MS2 run on CoCu3 (Cmmm), +3% biaxial strain in the (001) plane finished: theoretical Eg = 0.0 eV
GW (G₀W₀@PBE) run on BVO4 (Cmmm, no. 65) finished: theoretical direct band gap = 0.859 eV
PET-OMat-S (machine-learned potential) run on Sb2MnFeO6 (R3, no. 146) (remark: not the ground state; without LO-TO splitting) finished: maximum zone-center phonon frequency (no LO-TO splitting) = 605 cm^-1
PBEsol run on ZnCdSSe (Pm), +2% uniaxial strain along [010] finished: orientationally averaged effective hole mass (harmonic average) = 0.249 m₀
PBE run on InB5P6 (Amm2, no. 38) finished: density of states within about 0.4 eV of the Fermi energy = 0.086 states/eV per atom
MACE-MPA-0 (machine-learned potential) run on Co7Ta4Ge6 (Im-3m, no. 229) finished: wavenumber of the lowest-lying optical phonon at the Brillouin zone centre (negative if imaginary) = -31.42 cm^-1
r2SCAN run on ReWS3Se (P3m1, no. 156) finished: density of states within about 0.2 eV of the Fermi energy = 0.410 states/eV per atom
PBEsol run on VTaO5 (I4mm, no. 107), under 5 GPa finished: relative volume change = -3.267 %
PBE run on calcium carbonate (Pnma, no. 62) finished: volume per atom = 13 Å³ per atom; vs measured: volume 11.35 Å³/atom (diffraction)
PBEsol run on Re2TiTa (P2/m, no. 10), (001) plane strained biaxially by -1.5% finished: theoretical Eg = 0.0 eV
PET-OMat-S (machine-learned potential) run on WTa2Ge3 (Cmcm, no. 63) finished: volume per atom = 18 Å³ per atom
r2SCAN run on ordered AgGaTe0.5Se1.5 (Fmm2, no. 42) finished: wavenumber of the lowest-lying optical phonon at the Brillouin zone centre (negative if imaginary) = 30.07 cm^-1
PBE run on VTaZrSi6 (P2, no. 3), +0.75% uniaxial strain parallel to [010] finished: density of states within about 0.2 eV of the Fermi energy = 0.285 states/eV per atom, energy relative to the unstrained structure = 0.959 meV per atom, uniaxial stress σ (positive in tension) = 2.886 GPa
PBEsol run on ordered Mg0.4Cd0.6Te (R3m, no. 160), -2% uniaxial strain parallel to [0001] finished: volume per atom = 34 Å³ per atom
PET-OMAD-S (machine-learned potential) run on zinc-blende SiGe (F-43m), +2% uniaxial strain along [111], other dimensions held (remark: without LO-TO splitting) finished: maximum zone-center phonon frequency (no LO-TO splitting) = 397 cm^-1; vs measured: Si0.5Ge0.5 (diamond-type random alloy, Fd-3m): highest zone-centre phonon 490 cm⁻¹ (film, 300 K, Raman scattering)
SevenNet-0 (machine-learned potential) run on Ti3ZrHf2H6 (Pm, no. 6), ε = +2.4% along [001], all other strain components zero finished: energy relative to the unstrained structure = 3.668 meV per atom, uniaxial stress σ (positive in tension) = 4.180 GPa
non-SCC DFTB (tight binding) run on α-quartz silica finished: total energy with respect to the P41212 structure = -1.77 meV per atom
r2SCAN run on Ni2PdPtSi4 (Pm, no. 6), +0.75% uniaxial strain parallel to [010] finished: theoretical Eg = 0.0 eV
GLLB-SC run on ordered MoS1.5Se0.5, two-dimensional (2D) nanosheet, in-plane strain: +2%, biaxial finished: theoretical direct band gap = 2.029 eV
PBEsol run on LaLuO3 (P63/mmc), at 4 GPa finished: volume per atom = 15 Å³ per atom
PET-OMat-S (machine-learned potential) run on Ga3YTe4 (I422, no. 97) finished: volume per atom = 27 Å³ per atom
r2SCAN run on AuGaC2O6 (R-3) (remark: doubtful) finished: orientationally averaged effective hole mass (harmonic average) = 2.666 m₀
HSEsol run on Sn2GeSe6 (P-31m, no. 162) finished: theoretical direct band gap = 1.033 eV
LDA run on AgCo (P-6m2, no. 187) finished: volume per atom = 13 Å³ per atom